Calculated properties

Formula, Space group, Case, Functional, Remark, Result, experiment
K2Se5, C2/m, -, PBEsol, -, computed smallest direct gap 0.830 eV, -
Tl₄InI₅, -, "(010) thin film, thickness ≈ 10 Å", LDA, -, computed smallest direct gap 1.890 eV, -
SrTe₂, I4/mcm, "(100) surface plane, d_slab = 6.9 Å", N12-SX, -, computed smallest direct gap 2.081 eV, -
H2InPO5, P-1, "(100) surface, 10.4 Å film", HISS, -, computed smallest direct gap 4.584 eV, -
Ba₂SnTe₃, C2/c, "(001) surface plane, d_slab = 9.0 Å", HSE06, -, computed smallest direct gap 2.357 eV, -
CuGaOS, P21/c, "(110) surface, 8.9 Å film", rMS-RPBEl, -, computed smallest direct gap 1.277 eV, -
Ag₂HgGeS₃Se, Cm, "(010) surface plane, d_slab = 7.9 Å", HSE06, -, computed smallest direct gap 2.486 eV, -
Ga₂AlN₂P, Imm2, -, PBEsol, doubtful: the gap is so narrow that the bands may be crossed or inverted, computed smallest direct gap 0.193 eV, -
Pb₂SeTe, P4/nmm, "(001) surface plane, d_slab = 12.6 Å", LDA, -, computed smallest direct gap 0.699 eV, "bulk PbSe0.5Te0.5 (alloy, Fm-3m): band gap 0.3 eV (300 K, optical gap)"
InAlS₃, Cmc2₁, "two-dimensional (2D) nanosheet, 2 layers thick", HISS, -, computed smallest direct gap 3.763 eV, -
Sn2PtSe6, C2/m, "sheet, 2 layers", rVV10, -, computed smallest direct gap 0.773 eV, -
SrReO₃, C2/m, "(110) surface plane, d_slab = 15.6 Å", HSEsol+SOC, -, computed smallest direct gap 1.842 eV, -
TiSe₂, Fd3̄m, "(001) surface plane, d_slab = 10.0 Å", HSE06, -, computed smallest direct gap 0.627 eV, "TiSe2 (P-3c1): band gap 0.15 eV (film, 1 layer, 10 K, ARPES)"
RhAsTe, -, "(001) film, about 12 Å thick, with Sb for the outermost As", r²SCAN, -, computed smallest direct gap 0.373 eV, -
Sc₂Te₃, C2/m, "(010) surface plane, d_slab = 12.2 Å", HSE06, -, computed smallest direct gap 1.334 eV, -
K2MgGeS4, I-42m, "(100) surface, 3.8 Å film", HSE06, -, computed smallest direct gap 3.821 eV, -
RbKCaH₄, I4mm, "(100) surface plane, d_slab = 4.4 Å", HSE06, -, computed smallest direct gap 4.246 eV, -
Ag2HgGeTe4, I-42m, -, HSE06, -, computed smallest direct gap 0.211 eV, -
NaAcPb₂S₄, I4/mmm, "(100) surface plane, d_slab = 8.9 Å", HSEsol, -, computed smallest direct gap 1.697 eV, -
InGaAl₃Sb₅, Imm2, "(010) surface plane, d_slab = 8.8 Å", HSE06, -, computed smallest direct gap 1.331 eV, -
Zn₂GaPN₄, I4̄, "(100) surface plane, d_slab = 8.9 Å", r²SCAN, -, computed smallest direct gap 0.967 eV, -
NaBaHgBi, F-43m, "(110) surface, 5.7 Å film", HSE06, -, computed smallest direct gap 1.476 eV, -
SrTa₂O₆, -, "(010) thin film, approximately 8 Å thick, indexed in the unit cell of the ordered structure", PBEsol, -, computed smallest direct gap 3.731 eV, -
K₂CuNbSe₄, Fddd, "(010) surface plane, d_slab = 6.7 Å", r²SCAN, -, computed smallest direct gap 2.007 eV, -
CdAlSbSe, R3m, "(11-20) surface, 19.5 Å film", HSE12s, -, computed smallest direct gap 1.603 eV, -
ScBi3O6, P21/c, -, HSE12s, -, computed smallest direct gap 3.563 eV, -
Hf2SSe3, Pmn21, -, HISS, -, computed smallest direct gap 1.677 eV; hole mass (harmonic mean over directions) 0.304 m_e, "Hf2SSe3 (alloy, P-3m1): band gap 1.35 eV (300 K, optical absorption edge)"
CdZnS₂, Pmc2₁, "(010) surface plane, d_slab = 13.8 Å", GW (G0W0@PBEsol), -, computed smallest direct gap 3.032 eV, -
GaBP₂, P3m1, "(112̄0) surface plane, d_slab = 5.2 Å", HSE06, -, computed smallest direct gap 0.940 eV, -
KAgC₂, P4/mmm, "(110) surface plane, d_slab = 12.0 Å", HSE06, -, computed smallest direct gap 3.551 eV, -
ZnO, I4/m, "(110) surface plane, d_slab = 17.4 Å", HSE06, -, computed smallest direct gap 2.935 eV, "bulk ZnO (wurtzite, P63mc): band gap 3.2 eV"
Cs₂PoI₆, Fm3̄m, "(111) surface plane, d_slab = 13.5 Å", HSE06, -, computed smallest direct gap 2.645 eV, -